r2SCAN+rVV10 predicts that Cu₄WSe₅ (space group #13) (remark: the magnetic order is undecided) has a largest local moment of 0.15 μ_B, a spontaneous magnetization of 0.01 T, an absolute value of the spin polarization at EF of 29 % and an energy advantage of parallel spin alignment over the best alternative arrangement of 2 meV per magnetic atom.
HSE06 predicts that CsFeMoO5 (space group P21) has a heat of formation of -2.0 eV/atom.
r2SCAN gives SrAg₃GaSe₄ (space group #52) a V/N of 24 A^3/atom.
r2SCAN+U+rVV10 gives BiNi₃O₆ (space group #166) a volumetric mass density of 8.02 g/cm³ and a formation energy with respect to competing phases of 258 meV per atom.
PBEsol+DMFT at 600 K with J = 0.45 eV and a fixed double counting, paramagnetic predicts that CoPd3Se (space group P21) (j: 0.45, double counting: fixed, bands: pbesol, kelvin: 600) has an energy gap from paramagnetic DMFT of 0.0 eV, a correlation-induced mass enhancement calculated with DMFT of 2.55, a coefficient of the T-linear electronic heat capacity per formula unit in DMFT of 46.4 mJ/(mol K²), a maximum persistent local magnetic moment along one axis in the paramagnetic state (DMFT) of 1.05 μ_B and a largest equal-time local moment along one axis in DMFT of 1.60 μ_B.
r2SCAN gives W5RuCd (space group P4/nmm) a total magnetic moment per atom of 0.0 μ_B/atom.
r2SCAN+rVV10 predicts that InGa3S6 (space group P-31m) has a heat of formation of -0.6 eV/atom.
r2SCAN+rVV10 gives Ni2Cr2Se5 (space group C2/m) a heat of formation of -0.6 eV/atom.
r2SCAN gives NiCu (space group #187) a volumetric mass density of 9.31 g/cm³, a formation energy with respect to competing phases of 56 meV per atom, a cohesive energy of 4.22 eV/atom and a total DOS at the Fermi energy of 0.58 per eV per atom.
r2SCAN predicts that La2ThFe3Co10Ni2 (space group C2) has a total magnetic moment per atom of 1.3 μ_B/atom.
r2SCAN gives MnIrBe₂ (space group #225) a V/N of 11 A^3/atom.
r2SCAN predicts that V₃Co₃GaGe₂(213̄1) (space group #189) has an E_surf of 2.0 J/m².
r2SCAN+rVV10 predicts that PdOsS₃ (space group #29) has a calculated band gap Eg of 0.0 eV.
r2SCAN predicts that DyZr₃N₂ (space group #166) has a heat of formation of -1.2 eV/atom.
r2SCAN predicts that Ba₃Zn₂O₅ (space group #60) has a total magnetic moment per atom of 0.0 μ_B/atom.
r2SCAN gives Nb₅Se₄ (space group #87) a bulk modulus B of 122 GPa.
r2SCAN predicts that CaSn₂As₂ (space group #166) has a bulk modulus B of 46 GPa.
the learned potential PET-MAD, at its own relaxed structure and not DFT's gives NbAl (space group #129) a volume V after geometry optimisation with a machine-learned force field of 17.39 A^3/atom, a MLIP formation energy (MLIP-relaxed structures) of -0.211 eV/atom and a MLIP energy above competing phases (MLIP-relaxed structures) of 183 meV per atom.
PBEsol gives NbMnGe (space group #189) a heat of formation of -0.4 eV/atom.
r2SCAN gives CaTa₂Ni₄ (space group #139) (remark: the magnetic order is undecided) a total magnetic moment per atom of 0.1 μ_B/atom.
r2SCAN+U+rVV10 predicts that CuZn3O4 (space group Pc) (remark: the magnetic order is undecided) has a largest local moment of 0.70 μ_B, a spontaneous magnetization of 0.00 T and an energy advantage of parallel spin alignment over the best alternative arrangement of 0.0 meV per magnetic atom.
r2SCAN+U predicts that CaMnO3 (space group Pnma) has a calculated band gap Eg of 1.6 eV. Experimentally, it has an optical gap of 1.55 eV (at room temperature, from the onset of optical conductivity).
r2SCAN gives Cu₃ZrO₄ (space group #1) a volumetric mass density of 6.21 g/cm³, a formation energy with respect to competing phases of 64 meV per atom, a cohesive energy of 5.32 eV/atom and a total DOS at the Fermi energy of 0.05 per eV per atom.
r2SCAN gives BaB₅O₇N (space group #4) a heat of formation of -2.5 eV/atom.